Computed values

Task: estimate the DFT-LDA result for niccolite (AsNi) (ε_biax = +1.5% in the (10-10) plane).
Answer: near-Fermi-level density of states (DOS, window half-width ≈ 0.2 eV) 0.564 states/eV per atom, avg. Fermi velocity vF 5.447 10⁵ m/s, E_strained − E_unstrained 3.644 meV atom⁻¹ and average in-plane stress (tensile positive) 2.800 GPa

Q: What does PBEsol+SOC give for Mg2Co2Sn (space group P4/mbm)?
A: The near-Fermi-level density of states (DOS, window half-width ≈ 0.2 eV) is 0.682 states/eV per atom, the largest local spin magnetic moment μ_spin is 0.480 μB and the maximum absolute local orbital moment is 0.015 μB.

Q: What does r²SCAN give for LaNiAs2 (space group P4/nmm)?
A: The near-Fermi-level density of states (DOS, window half-width ≈ 0.2 eV) is 0.723 states/eV per atom.

Task: estimate the GGA-PBEsol result for orthorhombic MoN2V (space group #25).
Answer: near-Fermi-level density of states (DOS, window half-width ≈ 0.2 eV) 0.465 states/eV per atom and avg. Fermi velocity vF 3.985 10⁵ m/s

Q: What does r²SCAN give for tetragonal Al4Ba (space group #139) (ε_biax = -0.75% in the (001) plane)?
A: The near-Fermi-level density of states (DOS, window half-width ≈ 0.2 eV) is 0.246 states/eV per atom, the E_strained − E_unstrained is 0.818 meV atom⁻¹ and the average in-plane stress (tensile positive) is -0.783 GPa.

Task: estimate the GGA-PBEsol result for monoclinic Li2MnScSe4 (space group #10).
Answer: near-Fermi-level density of states (DOS, window half-width ≈ 0.2 eV) 0.218 states/eV per atom, electron spin polarization in an energy window around EF 97.22 % and largest local spin magnetic moment μ_spin 3.630 μB

Task: estimate the r²SCAN result for tetragonal BaSb2Zn (space group #129) (ε_biax = +2.4% in the (001) plane) (remark: doubtful).
Answer: near-Fermi-level density of states (DOS, window half-width ≈ 0.2 eV) 0.124 states/eV per atom

Q: What does r²SCAN give for tetragonal TaW5 (space group #123) (ε_biax = -1% in the (001) plane)?
A: The near-Fermi-level density of states (DOS, window half-width ≈ 0.2 eV) is 0.362 states/eV per atom, the E_strained − E_unstrained is 5.401 meV atom⁻¹ and the average in-plane stress (tensile positive) is -5.571 GPa.

Q: What does DFT-LDA give for monoclinic Mo2S6Ti (space group #8)?
A: The near-Fermi-level density of states (DOS, window half-width ≈ 0.2 eV) is 0.364 states/eV per atom.

Task: estimate the HISS result for Cu2Sb-type AlGeMn (ε_biax = -0.75% in the (001) plane).
Answer: near-Fermi-level density of states (DOS, window half-width ≈ 0.2 eV) 0.290 states/eV per atom, electron spin polarization in an energy window around EF -45.77 % and largest local spin magnetic moment μ_spin 3.530 μB
Measurements on unstrained AlGeMn (P4/nmm) find an ordered moment of 1.4 μB (powder, for Mn, neutron diffraction).

Q: What does HSE12s give for CaCoGe (space group P4/nmm) (at 6 GPa)?
A: The near-Fermi-level density of states (DOS, window half-width ≈ 0.2 eV) is 0.323 states/eV per atom.

Task: estimate the mBEEF result for tetragonal AgSc4Zr (space group #123) ((001) plane strained biaxially by +2.4%, remaining dimensions unchanged).
Answer: near-Fermi-level density of states (DOS, window half-width ≈ 0.2 eV) 1.335 states/eV per atom